r2SCAN run on rhombohedral YSc3Ni4 (R-3m, #166) finished: volume = 16.6 A^3/atom
r2SCAN+rVV10 run on Cd2AlSbSe2 (P3m1) finished: volume = 28.6 A^3/atom
r2SCAN run on tetragonal ScZr12In3 (P4/mmm, #123), V_Sc⁰ defect, in the scandium-rich limit finished: ΔE_f = 2.50 eV
r2SCAN run on Ni3In (Pm-3m), (111) surface finished: γ_surf = 1.44 J m⁻²
r2SCAN run on cubic Nb3Fe3N (Fd-3m, #227), spin polarization neglected finished: formation enthalpy = -0.28 eV atom⁻¹
r2SCAN run on hexagonal FeCo5Ge3 (P63/mcm, #193) finished: volume = 11.6 A^3/atom
r2SCAN+rVV10 run on trigonal Cs3Hg2MnCl9 (P-3m1, #164) finished: computed band-gap energy = 0.16 eV
r2SCAN run on orthorhombic Nd2MnN3 (Immm, #71), (0 1 1) surface plane finished: γ_surf = 1.69 J m⁻²
r2SCAN0 run on Ga2Si2O7 (P21/c) finished: formation enthalpy = -2.64 eV atom⁻¹
r2SCAN run on BaB2Se6 (Cmce) finished: K_0 = 25 GPa
HSE06+D3 run on α-PtO2 (P63mc, #186) finished: net magnetization = 0.00 μB/atom
r2SCAN run on orthorhombic Ti3Mo3B4 (Amm2, #38), (0 1 1) surface plane finished: γ_surf = 3.58 J m⁻²
r2SCAN run on monoclinic MoCrC (P21/c, #14) finished: formation enthalpy = -0.04 eV atom⁻¹
r2SCAN run on hexagonal Zr5Al3N (P63/mcm, #193), Cl_i defect finished: change in total cell magnetisation on addition of one chlorine atom = 0.00 μ_B
r2SCAN run on monoclinic NiSbS3 (C2/m, #12) finished: shear modulus μ = 21 GPa, modulus of elasticity in tension = 53 GPa
r2SCAN, for its lowest face run on tetragonal Ta4N5 (I4/m, #87) finished: surface energy = 1.53 J m⁻², work function = 2.92 eV
r2SCAN run on rhombohedral NdCo12B6 (R-3m, #166) finished: K_0 = 214 GPa
LDA run on hexagonal MgTi35 (P-6m2, #187) finished: formation enthalpy = 0.04 eV atom⁻¹
r2SCAN run on orthorhombic DyCoSi2 (Cmcm, #63), (1 3 1) surface plane finished: non-dissociative NH3 adsorption energy with the r2SCAN functional = -1.12 eV
r2SCAN run on hexagonal Nb3Al (P63/mmc, #194) finished: net magnetization = 0.00 μB/atom
r2SCAN+D4 run on trigonal AgScP2Se6 (P-31c, #163) finished: crystallographic density D_x = 4.67 g/cc, formation energy ΔE_cp relative to the most competing phases = -55 meV per atom
r2SCAN run on hexagonal ThCoGa (P-62m, #189), (11-20) surface plane, spin polarization neglected finished: γ_surf = 1.48 J m⁻²
HSE06 run on monoclinic BiCuO2 (P21/m, #11) finished: computed direct gap E_g^dir = 2.18 eV, computed energy gap including spin-orbit interaction = 1.72 eV
an optimally tuned hybrid with spin-orbit coupling run on Ba2ZnO3 (C2/c) finished: computed band-gap energy = 5.05 eV
r2SCAN+rVV10 run on hexagonal Mg2Cu3Zn (P63/mmc, #194) finished: shear modulus μ = 47 GPa, modulus of elasticity in tension = 123 GPa
r2SCAN run on triclinic DyPd7Au4 (P-1, #2), face: (0 0 1) (remark: on (001)) finished: potential of zero charge (r2SCAN) = 0.36 V, double-layer capacitance (r2SCAN) = 14.1 μF/cm²
r2SCAN run on 3C-Ag, spin polarization neglected finished: volume = 17.3 A^3/atom [observed: Ag (Fm-3m): volume = 17.05 Å³/atom (293 K, diffraction)]
r2SCAN run on clinopyroxene NaTiSi2O6 finished: shear modulus μ = 62 GPa, modulus of elasticity in tension = 156 GPa
PBEsol run on hexagonal ZrN (P63/mmc, #194), (10-10) surface plane finished: γ_surf = 2.18 J m⁻²
the study of doping limits (r2SCAN+rVV10, against HSE06's band edges) run on orthorhombic SrZnSnSe4 (Fdd2, #43) finished: p-type doping limit above the VBM = 0.76 eV, depth of the n-type pinning level below the bottom of the conduction band = 0.70 eV
r2SCAN, against HSE06's band edges run on rhombohedral ZnInGaO4 (R3m, #160), Fe_Ga defect finished: donor level below the CBM = 1.65 eV, deepest defect level measured from the nearest band edge = 1.36 eV, defect luminescence band maximum = 0.76 eV, classical capture barrier = 0.16 eV
r2SCAN run on orthorhombic CeHf2N4 (Pnma, #62) finished: K_0 = 201 GPa